Computed values

NaAgClI (P4/mmm)
functional: PBEsol
formation energy: -1.00 eV per atom

MnVO4 (P21/c), +2.4% biaxial strain in the (010) plane
functional: PBE
lattice constant a: 5.489 Å
lattice constant b: 4.405 Å
lattice constant c: 5.527 Å
density: 4.665 g/cm³
mean distance to the nearest neighbour: 1.911 Å
shortest distance from O to its first shell of neighbours: 1.891 Å

AgCo5Ni4 (P3m1)
functional: EAM (force field)
lowest optical phonon at the zone centre (negative if imaginary): 34.37 cm⁻¹

Co4NiSi10 (C2/m), uniaxial strain ε = -3.6% along [010]
functional: PBE
lattice constant a: 12.67 Å
lattice constant b: 3.660 Å
lattice constant c: 9.385 Å
density: 4.994 g/cm³
mean distance to the nearest neighbour: 2.303 Å
shortest distance from Ni to its first shell of neighbours: 2.327 Å

ordered Cd1.5Mg1.5P2 (P-42m)
functional: PBE
volume: 23.0 Å³ per atom

ordered GeS0.25Se0.75 (Pm), -3% (001) biaxial strain, out-of-plane dimension fixed
functional: HSE06@PBE
theoretical smallest direct gap: 1.005 eV

Ag2Cu3NiSn2 (Amm2), +1% (001) biaxial strain
functional: PBEsol
density of states within about 0.2 eV of the Fermi level: 0.405 states/eV per atom
mean in-plane stress, positive in tension: 1.390 GPa

CdP4 (P2_1/c), uniaxial strain ε = +1.5% along [001]
functional: PBEsol
theoretical smallest direct gap: 0.474 eV
experimental value: unstrained CdP4 (P21/c): band gap 0.91 eV

IPdSb (Pca2_1)
functional: PBE+D3(BJ)
formation energy: -0.34 eV per atom

ordered Sn0.5Si0.5O2 (Cmmm)
functional: PBEsol
hole mass (harmonic mean over directions): 1.364 m_e

rock-salt InN (Fm-3m)
functional: r²SCAN+SOC
bulk modulus: 186 GPa
experimental value: bulk modulus 163 GPa (rock-salt, high-pressure phase, zero-pressure value, energy-dispersive XRD)

Al2LaLuO6 (R32)
functional: PET-OMat-S (machine-learned potential)
volume: 10.7 Å³ per atom

zinc-blende BP (F-43m)
functional: PBE
density: 2.953 g/cm³
mean distance to the nearest neighbour: 1.969 Å
lattice constant a: 4.546 Å
mean distance from the P site to its 4 nearest neighbours: 1.969 Å
experimental value: density 2.9 g/cm³, a = 4.537 Å (zinc blende)

beta-cristobalite-type GeO2 (I-42d)
functional: r²SCAN+D3(BJ)-ATM
static dielectric constant: 4.9
experimental value: GeO2 (phase not stated): static permittivity 7.44 (in the basal plane, 298 K, infrared)

ordered Ge0.5Si0.5O2 (Pc), uniaxial strain ε = +1% along [010]
functional: PBEsol
lattice constant a: 5.030 Å
lattice constant b: 7.130 Å
lattice constant c: 5.145 Å
density: 2.964 g/cm³
mean distance to the nearest neighbour: 1.666 Å
shortest distance from O to its first shell of neighbours: 1.619 Å

Ag5CuSn2 (P2_1/m), uniaxially strained by +2.4% along [001], zero transverse strain
functional: PBEsol
mean distance to the nearest neighbour: 2.860 Å
shortest distance from Ag to its first shell of neighbours: 2.823 Å
longest distance from Ag to its first shell of neighbours: 3.154 Å

BiGeTe2 (C2/m)
functional: PET-OMAD-S (machine-learned potential)
remark: doubtful: it relaxed to a cell whose proportions differ from the given one's by over 8%
bulk modulus: 53 GPa

As2In4NP (Cm)
functional: PET-OMat-S (machine-learned potential)
volume: 24.9 Å³ per atom

Co2GeO7W (Cm)
functional: PBEsol
net magnetic moment: 0.55 μB per atom

CaF2 (Fm-3m), +1% biaxial strain in the (001) plane
functional: PBEsol
energy relative to the unstrained cell: 1.076 meV/atom
mean in-plane stress, positive in tension: 1.811 GPa

CoRu (Cmme), lattice fixed to that of CoFe
functional: PBEsol
density of states within about 0.2 eV of the Fermi level: 1.736 states/eV per atom
mean Fermi velocity: 2.658 10⁵ m/s
spin polarisation near the Fermi level: -22.65 %
largest spin moment on one atom: 1.571 μB

HfSi4TiW2 (Pm)
functional: PBEsol
density of states within about 0.2 eV of the Fermi level: 0.345 states/eV per atom

Nb2S3Se (P3m1)
functional: PBE
remark: doubtful: it includes the strain energy of another functional's geometry
formation energy: -1.00 eV per atom

WSTe, sheet
functional: HSE06
theoretical band gap: 1.84 eV

Ge2Ni3PdSi2 (Pm), +2.4% (100) biaxial strain
functional: PBE+rVV10L
volume: 14.0 Å³ per atom

Cs2I6Sn (Fm-3m), -3% (001) biaxial strain
functional: r2SCAN
remark: without LO-TO splitting
highest zone-center phonon frequency: 165 cm⁻¹

Mg3ZnO4 (C2/m), C2/m order with 46% unlike pairs
functional: PBE
density: 4.311 g/cm³
mean distance to the nearest neighbour: 2.125 Å
lattice constant a: 10.46 Å
lattice constant b: 6.039 Å
lattice constant c: 5.232 Å
β of the conventional cell: 109.4 °

MgO4Se (Cmcm), +3% (001) biaxial strain
functional: PBEsol+D3(BJ)
volume: 12.4 Å³ per atom

HfO4Si (Cmmm), -1.2% (001) biaxial strain
functional: HSE06
theoretical smallest direct gap: 3.541 eV

CSiTaTi (R3m)
functional: LDA
remark: doubtful: it includes the strain energy of another functional's geometry
formation energy: -0.62 eV per atom

ordered ZrSe1.5Te0.5 (P-3m1)
functional: rSCAN
theoretical band gap: 0.00 eV

CoFe (R-3m)
functional: PET-OMat-S (machine-learned potential)
energy relative to the Cmmm structure: 72.59 meV/atom